DFT results

Task: estimate the AM05 result for a sheet of NbSSe (biaxially strained in plane by +3%).
Answer: electron work function 5.77 eV

Task: estimate the SevenNet-l3i5 (machine-learned potential) result for IrCuAl4 in P4/mmm.
Answer: E_f -0.48 eV/atom

Task: estimate the HSE06@PBE result for Al2SeS in P-6m2 (lattice parameters set to Ga2SeS values).
Answer: calculated lowest direct bandgap 2.870 eV

Task: estimate the DFT (PBE) result for Ti in Fm-3m (+3% biaxial strain in the (110) plane, other dimensions held).
Answer: nearest-neighbor distance averaged over all atoms 2.905 Å, shortest Ti–neighbor distance in the first coordination shell 2.905 Å and maximum first-shell Ti–neighbour separation r_max 2.992 Å

Task: estimate the DFT (PBEsol) result for CoAg in R-3m.
Answer: orientation-averaged ρλ product 6.842 10⁻¹⁶ Ω m², resistivity–mean free path product in the basal plane 6.231 10⁻¹⁶ Ω m² and ρλ product along [001] 8.513 10⁻¹⁶ Ω m²

Q: What does DFT (PBEsol) give for Al6NbTa in P4/mmm (+0.5% (001) biaxial strain)?
A: The cell volume per atom is 15.7 Å³ per atom.

Task: estimate the DFT (PBE) result for Nb4TaN5 in C2/m.
Answer: calculated bandgap energy 0.00 eV

Task: estimate the SevenNet-l3i5 (machine-learned potential) result for ScGaO3 in R32.
Answer: lowest zone-centre optic mode frequency (negative when imaginary) 155.4 cm-1

Task: estimate the DFT (PBEsol) result for TaTiPb2O6 in P4/mmm (+0.8% strain applied along the [110] axis) (remark: doubtful).
Answer: largest on-site spin moment 0.001 μ_B

Q: What does DFT (r2SCAN) give for Nb2TaP3 in Fdd2 (shear strain of +3% between the [010] and [001] directions)?
A: The strain energy per atom is 5.030 meV per atom and the σ_shear is 3.422 GPa.

Task: estimate the hybrid DFT (HSE06) result for HfSSe in P3m1.
Answer: calculated bandgap energy 1.23 eV

Task: estimate the DFT (PBE) result for a sheet of MoSSe (biaxially strained in plane by -1%).
Answer: strain energy per atom 2.945 meV per atom and mean in-plane stress (σxx + σyy)/2 (negative in compression) -1.573 N/m

Measurements on Bi2Te3 (R-3m) find a volume of 33.95 Å³/atom (diffraction).
Q: What does PBE+D3(BJ) give for Bi2Te3 in R-3m?
A: The cell volume per atom is 33.6 Å³ per atom.

Q: What does DFT (r2SCAN) give for GaAl2ScO6 in R3 (shear strain of +1.12% between the [1-100] and [0001] directions)?
A: The effective mass of electrons is 0.49 m_0.

Task: estimate the DFT (PBEsol) result for TiHfO4 in C2/m (-1.2% (001) biaxial strain).
Answer: strain energy per atom 3.490 meV per atom and mean in-plane normal stress in the tension-positive convention -3.431 GPa

Task: estimate the SevenNet-0 (machine-learned potential) result for SrS2 in I4/mcm.
Answer: VRH shear modulus G 14.77 GPa, Young's modulus E in the Hill approximation 39.63 GPa, second-order elastic constant C11 65.81 GPa, second-order elastic constant C12 42.20 GPa, second-order elastic constant C13 24.73 GPa and second-order elastic constant C33 62.45 GPa

Task: estimate the r²SCAN+D3(BJ) result for γ-InSe.
Answer: cell volume per atom 29.6 Å³ per atom

As measured, unstrained C (diamond, Fd-3m) has a highest zone-centre phonon of 1332 cm⁻¹ (single crystal, Raman).
Task: estimate the DFT (PBEsol) result for C in Fd-3m (+1.8% shear strain between [110] and [001]) (remark: without LO-TO splitting).
Answer: highest-frequency Γ mode without LO–TO splitting 1333 cm-1

Task: estimate the DFT (PBE) result for alpha-quartz SiO2 in P3221 (at 3 GPa) (remark: doubtful).
Answer: hole effective mass (harmonic mean over directions) 3.308 m_0

Q: What does DFT (PBE) give for MoNb5N6 in Amm2 (-1% strain applied along the [010] axis)?
A: The DOS within ~0.4 eV of EF is 0.218 states/eV per atom, the strain energy per atom is 1.702 meV per atom and the σ_uniaxial (tensile > 0) is -5.058 GPa.

Q: What does MACE-MPA-0 (machine-learned potential) give for MgGeZn2O4 in Cm?
A: The bulk modulus B is 93 GPa.

Q: What does DFT (PBEsol) give for Ru2MoTi in P4/mmm?
A: The lowest zone-centre optic mode frequency (negative when imaginary) is 133.9 cm-1.

Q: What does DFT (PBEsol) give for Ni4PtFe3 in R-3m (+2.25% (0001) biaxial strain, out-of-plane dimension fixed)?
A: The magnetic moment per atom is 1.39 μB per atom.

Task: estimate the PBE+D3(BJ) result for a sheet of CuSnO2 (remark: doubtful).
Answer: electron work function 4.91 eV